First-principles data

compound & symmetry & case & theory & V/N [Å^3/atom] & experimental value \\
\hline
V$_2$CrFe & P4/mmm & - & GGA-PBE & 12.1 & - \\
ZrTiC$_2$ & P2/m & - & GGA-PBEsol & 11.6 & - \\
corundum V$_2$O$_3$ & R-3c & at 15 GPa & DFT-LDA & 8.7 & V2O3 (R-3c) at ambient pressure: volume = 9.88 Å³/atom (diffraction) \\
SnGe$_4$S$_2$Se$_3$ & R3m & -1% biaxial strain in the (10-10) plane & DFT-LDA & 21.2 & - \\
Zr$_3$GeO$_8$ & Pmmm & - & PET-MAD-S 1.6+D3(BJ) (machine-learned potential) & 12.0 & Zr3GeO8 (I-42m): volume = 10.91 Å³/atom (diffraction) \\
Li$_2$FeAs$_2$O$_7$ & P-1 & - & PBE+U & 13.2 & - \\
Ba2FeMoO6 & P4/mmm & P4/mmm order with 33% unlike pairs & SevenNet-0 (machine-learned potential) & 13.9 & Ba2FeMoO6 (Fm-3m): volume = 13.13 Å³/atom (diffraction) \\
Al4P3As & Amm2 & - & GFN1-xTB (tight binding) & 21.4 & - \\
ZrSnS$_3$Se & P3m1 & -0.75% biaxial strain in the (0001) plane & PET-MAD-S 1.6+D3(BJ) (machine-learned potential) & 23.5 & - \\
NaCa$_2$Sb$_3$O$_{10}$ & P4/mmm & - & r²SCAN & 13.8 & - \\
chalcopyrite CdSnAs2 & I-42d & - & GGA-PBE & 29.7 & - \\
NbWMoSi6 & Imm2 & at 2 GPa & MACE-MPA-0 (machine-learned potential) & 13.8 & - \\
NiFe & Pm-3m & at 5 GPa & LAK & 11.8 & NiFe (P4/mmm) at ambient pressure: volume = 11.49 Å³/atom (diffraction) \\
Li$_2$MnN$_2$ & P-3m1 & +1.5% uniaxial strain along [1-100] & GGA-PBEsol & 8.2 & - \\
Mo$_4$S$_7$Se & P3m1 & - & MACE-MPA-0+D3(BJ) (machine-learned potential) & 18.0 & - \\
AgI & F-43m & started as I-4m2 & DFT-LDA & 32.2 & volume = 34.31 Å³/atom (diffraction) \\
AuAlTi$_2$O$_6$ & Pmm2 & - & MACE-MPA-0 (machine-learned potential) & 14.4 & - \\
SiSn & Pmma & - & DFT-LDA & 20.9 & - \\
SnAsBr & P3m1 & - & DFT-LDA & 26.3 & - \\
CdCuW$_2$O$_8$ & P2 & - & GGA-PBE & 12.3 & - \\
alpha-Sr$_2$VO$_4$ & - & - & GGA-PBEsol & 12.9 & volume = 13.22 Å³/atom (diffraction) \\
SnGeSi6 & R3m & - & GFN1-xTB (tight binding) & 23.2 & - \\
BiAs & R3m & - & rSCAN & 28.7 & - \\
Ge2Ga2Te5 & P-3m1 & - & rev-vdW-DF2 & 26.9 & - \\